First-principles data

According to Boltzmann equation in r2SCAN+U, CuO (#84) (temperature: 300, grain: 50) has a mean fractional linewidth ⟨Γ/ω⟩ at T = 300 K from the r2SCAN+U phonon Boltzmann equation of 0.92 % and a relative contribution of phonon coherences to the lattice thermal conductivity at 300 K (BTE, r2SCAN+U) of 1.61 %.
Experiment gives MgAl2C2 (P-3m1) a volume of 11.49 Å³/atom (298 K, diffraction). According to r2SCANh, T2-MgAl2C2 (#164) has a volume per atom of 11.3 Å³/atom.
At the r2SCAN+rVV10 level, RbAgSe2 (P4/mbm) shows a density ρ of 5.01 g/cm^3, an energy above the convex hull of competing phases of 85 meV atom⁻¹ and a cohesive energy per atom of 2.92 eV/atom.
At the r2SCAN+rVV10 level, Ba2Pr3Cu4 (#71) (remark: 4f moments left out) shows a magnetization M of 0.00 μB per atom.
According to PBEsol, the (111) surface plane of Ba2HfNbO6 (#225) has a surface energy per unit area of 1.64 J/m².
According to Boltzmann equation in r2SCAN+U, CsNi2CoO6 (#162) (temperature: 300) has a κ_l,avg (300 K, phonon BTE, r2SCAN+U) of 45.98 W/(m·K), a smallest principal value of the r2SCAN+U lattice thermal conductivity tensor at 300 K of 1.33 W/(m·K), a r2SCAN+U anisotropy ratio (max/min) of the lattice thermal conductivity at 300 K of 51.2, a mean relative phonon linewidth at 300 K (r2SCAN+U) of 0.7 % and a relative contribution of phonon coherences to the lattice thermal conductivity at 300 K (BTE, r2SCAN+U) of 1.14 %.
According to r2SCAN with the gap of HSE06, with independent particles, NiTi2O5 (#63) has a thin-film extinction coefficient (k) at λ = 193 nm of 1.01 and a film RI at 193 nm of 2.64.
At the r²SCAN level, the (102) surface plane of stannite-type Cu2HgSnTe4 shows an E_vac − E_F of 5.11 eV.
According to r2SCAN+rVV10, As2SeS2 (#62) has a bulk modulus B_0 of 18 GPa.
According to r²SCAN, Ti2Nb3W5Si8N22 (P3m1) has an ω_p,mid/ω_p,max (principal values) of 1, a flat-surface absorptance averaged over the solar spectrum of 60 %, a visible light transmission (VLT) at 200 nm film thickness of 4 %, a Q_LSP (−ε′/ε″) at 555 nm of 0.00, a power reflection coefficient at 555 nm of 15 % and an absolute reflectance anisotropy between polarizations at 555 nm of 1 points.
At the ensemble Monte Carlo (on r2SCAN's valleys corrected by HSE06) level, KCuTe (P63/mmc) (bands: hse06, direction: fastest, kelvin: 300, field: 100, length: 50) shows a peak drift velocity v_p of electrons of 1.03 10⁷ cm/s, an applied field needed to bring electrons to 90% of their highest drift velocity of 14 kV/cm, a threshold field E_th for peak electron velocity of 18 kV/cm, a relative decrease in electron velocity between the peak-velocity field and twice that field of 35 %, a drift velocity of electrons in an electric field of 100 kV/cm of 0.40 10⁷ cm/s and an average electron energy at 100 kV/cm of 0.518 eV.
At the r²SCAN level, Ni5Al6O14 (#2) shows a shear modulus G of 110 GPa and a Young modulus of 280 GPa.
At the r²SCAN level, Tm4S3 (#221) (remark: 4f levels left out) shows a computed E_g of 0.00 eV.
According to Boltzmann equation in r2SCAN, LaNb3O6 (#182) (temperature: 300) has an orientation-averaged phonon thermal conductivity at 300 K from r²SCAN Boltzmann transport calculations of 26.35 W/(m·K), a lattice thermal conductivity along the least conductive direction at 300 K (r2SCAN) of 9.75 W/(m·K), a maximum-to-minimum directional phonon thermal conductivity ratio at 300 K from the r²SCAN functional of 3.6, a r2SCAN average phonon linewidth-to-frequency ratio at 300 K of 0.5 % and a relative coherence contribution to the lattice thermal conductivity at 300 K (BTE, r2SCAN) of 1.38 %.
As measured, NdGaO3 (Pnma) has a smallest direct gap of 6.29 eV (generalized ellipsometry). According to HSE06, NdGaO3 (Pnma) (remark: 4f levels left out) has a computed smallest valence-to-conduction band separation at the same k-point of 5.68 eV.
According to r2SCANh, NdTiNbO6 (#33) has a density ρ of 5.77 g/cm^3.
According to HSE06 with spin-orbit coupling, BiZn(OH)Te2·5H2O (Cm) has a direct–fundamental bandgap difference ΔE_g in HSE06 with SOC of 0.29 eV, a HSE06 VBM valley splitting of 129 meV and a HSE06 Rashba fraction of the CBM spin texture of 12 %.
According to r2SCAN+U, CuTiO3 (P-1) has a largest atomic magnetic moment of 0.71 μB, a saturation magnetization of 0.00 T and an energy change from FM to the most stable non-FM ordering of -5 meV per magnetic atom.
At the GW (G₀W₀@r2SCAN) level, CdInGaSnP4 (#82) (start: r²SCAN) shows a computed E_g of 1.51 eV.
At the r2SCAN+rVV10 level, Er15Ga2Si14 (#44) shows a formation energy from the elements of -0.90 eV/atom.
At the r²SCAN level, DyNiB4 (I4/mmm) shows a volume per atom of 10.0 Å³/atom.
According to r²SCAN, the (110) surface plane of Ca4Nd2Sn2CO (#123) has a surface energy per unit area of 0.95 J/m².
At the PBEsol level, HfTiMoC3 (#166) shows a formation energy from the elements of -0.66 eV/atom.
According to r2SCAN, for the best-conducting or the mean polarisation, NaZrSe2 (#166) has a photon energy for an interband contribution of 1 to the imaginary permittivity (light polarized along the best-conducting direction or polarization-averaged) of 2.01 eV and an energy ħω_pl of the lowest plasma resonance (highest-conductivity or mean polarisation) of 1.56 eV.